ordered Ga0.5Al0.5P (P3m1), +1% uniaxial strain along [0001] / GFN1-xTB (tight binding) / volume 22.1 Å³ per atom
Al2O3 (alumina) (R3m) / PBE / volume 9.3 Å³ per atom [lab value: Al2O3 (R-3c): volume 8.49 Å³/atom (diffraction)]
Ti4NbN5 (R-3m), +1.5% uniaxial strain along [0001] / GFN1-xTB (tight binding) / volume 8.6 Å³ per atom
GeC (germanium carbide) (P63/mmc), started as NiAs type / GFN1-xTB (tight binding) / volume 11.1 Å³ per atom
ordered Sc0.25In0.25Al0.5N (Cmmm) / SevenNet-l3i5 (machine-learned potential) / volume 10.6 Å³ per atom
ordered Ba0.5Sr0.5ZrO3 (Pm) / PBE / volume 14.8 Å³ per atom
BNO4 (P3121) / PBE / volume 7.8 Å³ per atom
PtCu4Al2 (R3m), +0.8% uniaxial strain along [0001] / PBE / volume 13.7 Å³ per atom